Formula, Symmetry, System, Method, Remark, Result, measured
RhBaO3, P6_3/mmc, -, OFR2, -, average volume per atom 14.0 Å3/atom, -
Al3AgNiPtZr3, P-6, -, r²SCAN, -, D_calc 7.584 g/cm³; mean nearest-neighbour (NN) spacing 2.621 Å; cell parameter a 6.770 Å; unit-cell edge length c 3.951 Å; average nearest-neighbor distance at the 9-coordinate Ag site 2.818 Å, -
V3Zr, P4/nmm, -, AM05, -, computed E_gap 0.00 eV, -
In3Ru, P4_2/mnm, "+3% equibiaxial strain in (110), other strain components zero", HSE06, -, computed minimum direct energy gap 0.937 eV; mean in-plane stress (negative in compression) 5.765 GPa, -
ordered PbS0.5Se0.5, -, 2D sheet, LDA, doubtful, electron effective mass 0.12 m_0, -
Hf3BN2, Immm, -, r²SCAN, -, mean density of states in a window of roughly ±0.2 eV centred on EF 0.203 states/eV per atom, -
BiSn2Ni3, Cmcm, -, PBEsol, -, mean density of states in a window of roughly ±0.4 eV centred on EF 0.509 states/eV per atom, -
C10H10O2S2, C2/c, "(010) biaxial strain, ε = -0.75%", rVV10, -, average volume per atom 10.1 Å3/atom, "unstrained C10H10O2S2 (C2/c): volume 10.54 Å³/atom (153 K, diffraction)"